Calculated properties

Measurements on ZrOs2 (P63/mmc) find a band gap of 0 eV (C14, a metal, no gap). ZrOs2 [P63/mmc] was studied in LAK, where its calculated band gap equals 0.00 eV.
Within PBEsol, the magnesium cadmium zinc telluride MgCdZn2Te4 [Cm, No. 8] ((001) in-plane biaxial strain of +1.5%) is found to have a calculated band gap of 1.15 eV.
GeSiN2O [Cm] was studied in HSE06, where its calculated band gap equals 5.17 eV.
the magnesium cadmium zinc selenide Mg2CdZnSe4 [P4mm, No. 99] was studied in RPBE, where its calculated band gap equals 0.37 eV.
pyrochlore lutetium titanate was studied in HSE06, where its calculated band gap equals 4.26 eV.
Within PBEsol, a two-dimensional crystal of SSeW (uniaxial strain of +1% parallel to the shortest primitive vector) is found to have a calculated band gap of 1.76 eV.
Ga2AlBSb4 [Cm] was studied in PBEsol, where its calculated band gap equals 0.00 eV.
Within HSE06, B6N5Sb [Cm, No. 8] is found to have a calculated band gap of 0.00 eV.
Within HSE06@PBE, SSe2TeZn4 [Pm, No. 6] is found to have a calculated band gap of 1.51 eV.
Within mBJ, O6Si2Ti [C2, No. 5] is found to have a calculated band gap of 4.92 eV.
Experiment gives AsGa2P (alloy, F-43m) a band gap of 2.0 eV (300 K). Within PBE0, AsGa2P [P3m1, No. 156] is found to have a calculated band gap of 2.36 eV.
Experiment gives BN (P-6m2) an optical gap of 6.04 eV (deep-UV cryogenic micro-photoluminescence of the exciton). boron nitride (BN) [P-6m2, No. 187] was studied in GW (G0W0 from PBEsol), where its calculated band gap equals 6.00 eV.